Computed values

Formula  Space group  System  Theory  Result  measured
Ge3 Zr5  P6₃/mcm  -  r²SCAN  density 7.04 g/cm³; energy above competing phases -12 meV/atom; cohesive energy 5.89 eV/atom; states at Fermi level 0.42 per eV per atom  density 7.29 g/cm³ (Mn5Si3 type, x-ray density)
Bi2 Cu3 S2  I2₁3  -  r2SCAN+rVV10  density 8.15 g/cm³; energy above competing phases 247 meV/atom; cohesive energy 3.35 eV/atom; states at Fermi level 0.51 per eV per atom  -
Al1 Au2 In1 Th1 (112) surface  P4/nmm  -  r²SCAN  adsorption energy of H by r2SCAN -0.52 eV; adsorption energy of NH2 by r2SCAN -1.60 eV; adsorption energy of H less that of NH2 by r2SCAN 1.09 eV  -
Ag1 S2 Sc1  P3m1  -  r2SCAN's bands and phonons, by Fröhlich's formula  Fröhlich coupling α of the more strongly coupled carrier, with r2SCAN's phonons 1.6  -
Hf1 S2  R-3m  -  HSE06+D3  calculated band gap 1.5 eV  Hf1 S2 (1T, CdI2-type, P-3m1): band gap 1.99 eV (300 K, optical absorption)
ErCuW2O8  P2/c  -  r²SCAN  flatness of the equilibrium shape 1.15; share of the equilibrium shape on its main form of face 32 %; mean surface energy of the equilibrium shape 0.64 J/m²  -
Cr1 Nb2 O3 (100) surface  P4/mmm  -  r²SCAN  surface energy 1.3 J/m²  -
Se9 Ta4  Cm  ISPIN = 1  r2SCAN+D4  volume 26 Å³ per atom  -